At the PBEsol level, tetrarooseveltite (BiAsO4) (-1% biaxial strain in the (110) plane) (remark: without LO-TO splitting) shows a highest phonon wavenumber at q = 0 (without LO–TO splitting) of 783 cm^-1. According to PET-OMAD-S (machine-learned potential), cubic magnesium yttrium nitride MgY3N (Pm-3m) (remark: without LO-TO splitting) has a highest phonon wavenumber at q = 0 (without LO–TO splitting) of 353 cm^-1. According to r²SCAN, cubic intermetallic NbMn (Pm-3m) (remark: without LO-TO splitting) has a highest phonon wavenumber at q = 0 (without LO–TO splitting) of 241 cm^-1. According to r²SCAN, MoCuO4-III (-3% biaxial strain in the (010) plane) (remark: not the ground state; without LO-TO splitting) has a highest phonon wavenumber at q = 0 (without LO–TO splitting) of 886 cm^-1. According to r²SCAN, monoclinic Sn5GeSi3C (Cm) (at 1.5 GPa) (remark: without LO-TO splitting) has a highest phonon wavenumber at q = 0 (without LO–TO splitting) of 559 cm^-1. At the PBEsol level, hexagonal Sc2GeTe (P63/mmc) (+3.6% uniaxial strain along [11-20]) (remark: without LO-TO splitting) shows a highest phonon wavenumber at q = 0 (without LO–TO splitting) of 261 cm^-1. According to PET-MAD-S 1.6 (machine-learned potential), RaSrMgMoO6 (F-43m) (remark: without LO-TO splitting) has a highest phonon wavenumber at q = 0 (without LO–TO splitting) of 741 cm^-1. At the r²SCAN level, hexagonal intermetallic BaAuSn (P63/mmc) (+1.5% biaxial strain in the (11-20) plane, other dimensions held) (remark: without LO-TO splitting) shows a highest phonon wavenumber at q = 0 (without LO–TO splitting) of 142 cm^-1. At the r²SCAN level, rhombohedral sodium gold fluoride NaAuF6 (R-3) (remark: without LO-TO splitting) shows a highest phonon wavenumber at q = 0 (without LO–TO splitting) of 625 cm^-1. According to r²SCAN, rhombohedral beryllium mercury magnesium sulfide BeHgMg2S4 (R3m) (remark: without LO-TO splitting) has a highest phonon wavenumber at q = 0 (without LO–TO splitting) of 598 cm^-1. At the WC level, tetragonal intermetallic TaZnAl2 (I-4m2) (remark: without LO-TO splitting) shows a highest phonon wavenumber at q = 0 (without LO–TO splitting) of 369 cm^-1. According to PBEsol, monoclinic tin silicide SnSi7 (Cm) (+0.8% biaxial strain in the (001) plane) (remark: without LO-TO splitting) has a highest phonon wavenumber at q = 0 (without LO–TO splitting) of 493 cm^-1. According to PBEsol, monoclinic Sc2HgSe2Te2 (C2) (on the lattice of HgGa2Se2Te2) (remark: without LO-TO splitting) has a highest phonon wavenumber at q = 0 (without LO–TO splitting) of 301 cm^-1. According to SevenNet-0 (machine-learned potential), Ba4MgAl (P4/mmm) (remark: without LO-TO splitting) has a highest phonon wavenumber at q = 0 (without LO–TO splitting) of 152 cm^-1. According to HSE06, tetragonal indium aluminum nitride In2Al3N5 (I-4m2) (remark: without LO-TO splitting) has a highest phonon wavenumber at q = 0 (without LO–TO splitting) of 776 cm^-1. According to vdW-DF2, TiRuRhGe (F-43m) (on the lattice of MnRuRhGe) (remark: without LO-TO splitting) has a highest phonon wavenumber at q = 0 (without LO–TO splitting) of 209 cm^-1. At the r²SCAN level, ScGa2N3 (Imm2) (on the lattice of ScIn2N3) (remark: without LO-TO splitting) shows a highest phonon wavenumber at q = 0 (without LO–TO splitting) of 495 cm^-1. According to SevenNet-0 (machine-learned potential), rhombohedral aluminum tungsten oxide Al6WO12 (R-3) (remark: without LO-TO splitting) has a highest phonon wavenumber at q = 0 (without LO–TO splitting) of 868 cm^-1. According to PET-OMAD-S+D3(BJ) (machine-learned potential), Al2TeSe (P-6m2) (remark: without LO-TO splitting) has a highest phonon wavenumber at q = 0 (without LO–TO splitting) of 444 cm^-1. At the r²SCAN level, Sr2Pd2Ag (Immm) (+0.75% shear strain between [010] and [100]) (remark: without LO-TO splitting) shows a highest phonon wavenumber at q = 0 (without LO–TO splitting) of 158 cm^-1. At the PET-MAD-S 1.6 (machine-learned potential) level, Na3AuI2 (I4/mmm) (remark: without LO-TO splitting) shows a highest phonon wavenumber at q = 0 (without LO–TO splitting) of 164 cm^-1. At the PBEsol level, tetragonal intermetallic TaNb2Mo5 (I4/mmm) (-1% biaxial strain in the (001) plane) (remark: without LO-TO splitting) shows a highest phonon wavenumber at q = 0 (without LO–TO splitting) of 264 cm^-1. According to PET-OMat-S (machine-learned potential), monoclinic K4H2ClBr (P2/m) (+3% biaxial strain in the (001) plane, other dimensions held) (remark: without LO-TO splitting) has a highest phonon wavenumber at q = 0 (without LO–TO splitting) of 533 cm^-1. According to PBEsol, LaTeF (P-6m2) (remark: without LO-TO splitting) has a highest phonon wavenumber at q = 0 (without LO–TO splitting) of 260 cm^-1. At the r²SCAN level, rhombohedral Al2NP (R3m) (at 2.5 GPa) (remark: without LO-TO splitting) shows a highest phonon wavenumber at q = 0 (without LO–TO splitting) of 675 cm^-1. At the HSE06 level, tetragonal Sr4GeS5 (I4) (at 1 GPa) (remark: without LO-TO splitting) shows a highest phonon wavenumber at q = 0 (without LO–TO splitting) of 276 cm^-1. At the PBEsol level, cubic potassium lithium antimonide KLi2Sb (Fm-3m) (remark: without LO-TO splitting) shows a highest phonon wavenumber at q = 0 (without LO–TO splitting) of 248 cm^-1. At the HSE06 level, rhombohedral calcium cadmium zinc telluride CaCd2Zn2Te5 (R3m) (remark: without LO-TO splitting) shows a highest phonon wavenumber at q = 0 (without LO–TO splitting) of 230 cm^-1. According to PBEsol, monoclinic Cd2I3Cl3 (C2) (+2% biaxial strain in the (001) plane) (remark: without LO-TO splitting) has a highest phonon wavenumber at q = 0 (without LO–TO splitting) of 260 cm^-1. According to HSE06+D3, rhombohedral Se (R-3) (at 6 GPa) (remark: without LO-TO splitting) has a highest phonon wavenumber at q = 0 (without LO–TO splitting) of 257 cm^-1. Experiment gives Se (trigonal, P3121) at ambient pressure a highest zone-centre phonon of 237 cm⁻¹ (A1 Raman). According to PET-OMat-S (machine-learned potential), rocksalt ZnO (+0.5% uniaxial strain along [001]) (remark: without LO-TO splitting) has a highest phonon wavenumber at q = 0 (without LO–TO splitting) of 219 cm^-1. When unstrained ZnO (P63mc) is measured, the highest zone-centre phonon is 551.7 cm⁻¹ (single crystal, 10 K, inelastic neutron scattering). According to r2SCAN+D3(BJ), trigonal WNbSSe3 (P3m1) (+0.8% biaxial strain in the (0001) plane) (remark: without LO-TO splitting) has a highest phonon wavenumber at q = 0 (without LO–TO splitting) of 380 cm^-1.